First-principles data

Ba2NiZnAs2 in P-6m2 by r²SCAN+rVV10 => calculated band gap 0.00 eV
Sr2YAuO6 in Fm-3m by PBEsol => Poisson's ratio from the Hill-averaged bulk and shear moduli 0.314, polycrystalline longitudinal sound velocity 5.854 km/s, transverse sound velocity vt of the polycrystalline aggregate 3.050 km/s, θD from elastic constants 423.0 K
TiNbWAl in I4/mmm by LDA (VWN) => calculated band gap 0.00 eV
ordered Zn0.5Cd0.5Te in P3m1 by vdW-DF3-opt1 => V/N 33.3 Å³/atom
Pt8NiPd in P4/m, +1.6% biaxial strain in the (001) plane, other dimensions held by EAM (force field) (remark: without LO-TO splitting) => top zone-centre optical mode 181 1/cm
ordered Mg0.5Cd0.5Se0.5Te0.5 in Cc by PBEsol => electron band mass 0.13 m_e
Cu2In2SnSb in P-4m2 by HSE06 => formation enthalpy 0.00 eV per atom
Be4SeTe3 in P-4m2 by PET-OMAD-S (machine-learned potential) => stiffness matrix element C44 52.29 GPa, Poisson's ratio from the Hill-averaged bulk and shear moduli 0.229, polycrystalline longitudinal sound velocity 4.872 km/s, transverse sound velocity vt of the polycrystalline aggregate 2.889 km/s, θD from elastic constants 346.6 K
ordered AgTa0.5Nb2.5O8 in P1 by r2SCAN => V/N 12.5 Å³/atom
barium disilicide (BaSi2) in P4332, biaxially strained by -1% in the (111) plane by SG4 => strain energy 2.220 meV/atom, average in-plane stress (tensile positive) -1.436 GPa
GeSi2 in I41/amd, (001) biaxial strain, ε∥ = +2.4%, ε⊥ = 0 by PBEsol => strain energy 14.22 meV/atom, average in-plane stress (tensile positive) 4.333 GPa
YAu5As in P4/mmm, constrained to the YPt5As lattice by HSE06 => density of states N(E) averaged over approximately EF ± 0.2 eV 0.332 states/eV per atom
CsIO3 in Pmn21 by HSE06 => calculated direct band gap 3.808 eV, optical transition energy (median) 8.926 eV; vs measured: CsIO3 (R3m): band gap 4.2 eV (powder)
Sr2Au2SSeF2 in P4mm by SevenNet-l3i5 (machine-learned potential) => V/N 19.8 Å³/atom
ordered K0.5Rb1.5GeAs2 in Cm by HSE06 => mean separation ⟨d⟩ between rubidium and its 10 closest neighbors 3.708 Å, mean separation ⟨d⟩ between potassium and its 10 closest neighbors 3.677 Å
Ti3O in R-3c by HSE06 => V/N 13.4 Å³/atom; vs measured: Ti3O (P-31c): volume 13.72 Å³/atom (diffraction)
Pt2P3N in P21, -1.5% axial strain in the [010] direction by PBEsol => V/N 13.8 Å³/atom
TiVWSi6 in Fmm2 by r2SCAN => electron-phonon interaction constant lambda 0.315, 300 K electron mean free path 8.814 nm
NbAl in P21/m by HSE06 (remark: doubtful: it includes the strain energy of another functional's geometry) => formation enthalpy -0.38 eV per atom
LiMoOsAl in F-43m by PBEsol => density of states N(E) averaged over approximately EF ± 0.2 eV 0.130 states/eV per atom, arithmetic mean of the Voigt and Reuss shear moduli 99.23 GPa, Young's modulus (Voigt–Reuss–Hill average) 255.6 GPa, stiffness matrix element C11 281.5 GPa, stiffness matrix element C12 160.9 GPa, stiffness matrix element C44 138.5 GPa
potassium magnesium vanadate (KMgVO4) in Cmcm by MS1 => calculated direct band gap 3.898 eV
ZnAg in P4/nmm by LDA => V/N 14.6 Å³/atom; vs measured: ZnAg (Pm-3m): volume 15.72 Å³/atom (diffraction)
Y3Zn2Si in P4/mmm by SevenNet-0 (machine-learned potential) => V/N 22.5 Å³/atom
Cd2Sn2NAs3 in C2 by LDA => V/N 23.4 Å³/atom